- Ga2AgSc3 in P4/mmm: HSE06 atomic volume 19 Å³/atom
- ZnMgO2 in P-6m2, +2.4% uniaxial strain along [1-100]: PET-MAD-S 1.6 (machine-learned potential) average κL at 300 K 27.89 W/m-K, in-plane (⊥ c) lattice thermal conductivity at 300 K 24.03 W/m-K, c-axis lattice thermal conductivity at 300 K 35.61 W/m-K, isotopically pure lattice thermal conductivity κ_pure at 300 K, averaged over x, y and z 29.05 W/m-K
- orthorhombic CuGeO3 in Pmma, +1% biaxial strain in the (001) plane: MACE-MPA-0+D3(BJ) (machine-learned potential) (remark: not the ground state) atomic volume 12 Å³/atom [measured: unstrained CuGeO3 (Pmma): volume = 11.95 Å³/atom (diffraction)]
- Nb3Ta3Zr2O12 in P1: BLYP computed band gap Eg 1.0 eV